Computed values

Q: What does HSE06 hybrid DFT give for InAlSb2 (I-42d)?
A: The computed direct gap Eg,dir is 1.236 eV.

Q: What does PBE+D3(BJ) give for Ir3Ni2Ge2Si3 (Cmmm)?
A: The calculated density is 11.16 g cm⁻³, the ⟨dNN⟩ is 2.414 Å, the a-axis length is 3.999 Å, the b is 24.30 Å, the c-axis lattice parameter is 2.828 Å and the average distance from the Ir site to its first coordination shell is 2.626 Å.

Task: estimate the rev-vdW-DF2 result for ordered W₀.₅Mo₀.₅SeTe (#8).
Answer: d_min(Mo–first shell) 2.543 Å and longest Mo bond length in the first coordination shell 2.729 Å

Q: What does DFT (PBE) give for LiCa₂InO₄ (#123)?
A: The a-axis length is 4.086 Å, the c-axis lattice parameter is 6.469 Å, the calculated density is 4.088 g cm⁻³ and the ⟨dNN⟩ is 2.149 Å.

When SrRuO3 (Pnma) is measured, the volume is 12.08 Å³/atom (diffraction).
Q: What does PET-OMat-S (machine-learned potential) give for SrRuO₃ (#123)?
A: The atomic volume is 12.5 Å3/atom.

Task: estimate the optB88-vdW result for ordered SnSe₁.₂₅Te₀.₇₅ (#8) (on the lattice of W4Se5Te3).
Answer: density of states N(E) averaged over approximately EF ± 0.4 eV 0.562 states/eV per atom

Task: estimate the DFT (PBE) result for Ni₂AuIn₃ (#65) (+2% uniaxial strain along [010], other dimensions held).
Answer: density of states N(E) averaged over approximately EF ± 0.2 eV 0.537 states/eV per atom, E_strain 3.296 meV atom⁻¹ and uniaxial stress σ (positive in tension) 2.779 GPa

Task: estimate the PET-MAD-S 1.6 (machine-learned potential) result for HfNb₂WN₄ (#25) (+1.5% biaxial strain in the (001) plane).
Answer: atomic volume 10.9 Å3/atom

Task: estimate the DFT (PBE) result for Ga7P6As (Imm2) (+1% uniaxial strain along [100]).
Answer: harmonic mean of the directional hole effective masses 0.182 m₀, E_strain 0.812 meV atom⁻¹ and uniaxial stress σ (positive in tension) 1.240 GPa

Task: estimate the MACE-MPA-0 (machine-learned potential) result for Ba2PbRuO6 (C2/m) (remark: without LO-TO splitting).
Answer: ω_max(Γ) 509 cm-1

Task: estimate the GFN1-xTB (tight binding) result for Al₃PAs₂ (#156) (remark: without LO-TO splitting).
Answer: ω_max(Γ) 408 cm-1

Q: What does PBE+D3 give for PbHgZnTe3 (P3m1) (remark: doubtful: it includes the strain energy of another functional's geometry)?
A: The heat of formation is -0.20 eV per atom.